Simulation summary

Compound; Space group; Case; Theory; Remark; Result; lab value
RhSbSe; P2₁3; -; evGW@r2SCAN; -; calculated bandgap 1.43 eV; -
CaZn₂Ge₂; Fmmm; -; r2SCAN+SOC; -; cell volume per atom 19.2 Å^3/atom; CaZn2Ge2 (I4/mmm): volume 19.23 Å³/atom (diffraction)
In₃YSb₂Te₆; Cm; -; GGA-PBEsol; -; cell volume per atom 32.2 Å^3/atom; -
HgMg₃S₂Te₂; R3m; -; GGA-PBEsol; -; lowest ω_opt(Γ) (< 0 if imaginary) 21.02 cm⁻¹; -
InAlPAs; P3m1; -; LDA; -; ΔHf -0.34 eV atom⁻¹; -
MgAg₂SiTe₄; I4̄2m; -; GGA-PBEsol; doubtful; "mean clamped-ion dielectric constant 9.949; long-wavelength index of refraction (isotropic average) 3.154"; -
Mn₄Fe₂SiGe₅; Immm; -; GGA-PBEsol; -; cell volume per atom 14.1 Å^3/atom; -
Sr₂AuP; R3̄m; -; MACE-MPA-0 (machine-learned potential); -; lowest ω_opt(Γ) (< 0 if imaginary) 60.92 cm⁻¹; -
MgHg₂ZnTe₄; P3m1; -; HSE; -; calculated bandgap 0.86 eV; -
Zr₂PdN; P6₃/mmc; -; PET-MAD-S 1.6 (machine-learned potential); -; "isotropic shear modulus μ (Hill approximation) 52.83 GPa; Young's modulus (Voigt–Reuss–Hill average) 142.1 GPa; elastic constant C11 230.8 GPa; elastic constant C12 97.30 GPa; elastic constant C13 118.1 GPa; elastic constant C33 251.3 GPa"; -
ordered Mg₀.₇₅Zn₀.₂₅O; Pm3̄m; -3% uniaxial strain along [111]; GGA-PBEsol; -; "E(ε) − E(0) 8.505 meV per atom; uniaxial stress (+ tensile, − compressive) -9.049 GPa"; -
Si₂CGe; P3m1; +2.4% biaxial strain in the (0001) plane; HSEsol+SOC; -; calculated bandgap 0.00 eV; -
In₃Ga₃P₄As₂; P3m1; -; r²SCAN; -; "a 4.050 Å; c 20.12 Å; crystallographic density Dx 4.806 g/cm^3; average nearest-neighbour interatomic distance 2.442 Å"; -
La₂NiZn; Amm2; at 4.5 GPa; r²SCAN; -; lowest ω_opt(Γ) (< 0 if imaginary) 54.42 cm⁻¹; -
CaCoS₂O₈; C2/m; -; AM05; -; net magnetization 0.25 μ_B/atom; -
LaAuSi; P6₃mc; -; MACE-MPA-0 (machine-learned potential); doubtful; "isotropic shear modulus μ (Hill approximation) 37.76 GPa; Young's modulus (Voigt–Reuss–Hill average) 95.30 GPa; elastic constant C11 140.0 GPa; elastic constant C12 46.90 GPa; elastic constant C13 42.59 GPa; elastic constant C33 80.00 GPa"; -
cubic Hf3N4; I-43d; -; rev-vdW-DF2; -; calculated minimum direct energy gap 1.072 eV; band gap 2.05 eV (soft X-ray absorption and emission spectroscopy)
BeHgZn₃S₅; R3m; -; GGA-PBEsol; -; lowest ω_opt(Γ) (< 0 if imaginary) 26.64 cm⁻¹; -
V3In; Pm-3n; on the lattice of Ta3In; r²SCAN; -; net magnetization 0.75 μ_B/atom; -
Ba₂ScAsS₅O; I4mm; -; GGA-PBEsol; doubtful: the cell and its end members may not have kept one structure; Ba₂ScAsO₆–Ba₂ScAsS₆ mixing energy (Fm3̄m endmembers as reference) 33.80 meV per atom; -
Nb₂Pt; I4/mcm; +1.6% biaxial strain in the (001) plane, other dimensions held; r2SCAN+SOC; -; "density of states N(E) averaged over approximately EF ± 0.2 eV 0.838 states/eV per atom; E(ε) − E(0) 14.19 meV per atom; average in-plane normal stress (+ tensile, − compressive) 7.788 GPa"; -
NiCu₅; P6̄m2; -; GGA-PBEsol; -; c-axis resistivity–mean free path product 11.26 10⁻¹⁶ Ω m²; -
Ga₄N₃As; P3m1; +3% biaxial strain in the (10-10) plane; GGA-PBEsol; -; intrinsic resistivity at 300 K 56.9 μΩ·cm; -
PtNi; R3̄m; -0.5% biaxial strain in the (11-20) plane; optB86b-vdW; -; net magnetization 0.48 μ_B/atom; unstrained PtNi (disordered, Fm-3m): saturation moment per atom 0.25 μB (disordered, vibrating sample magnetometer)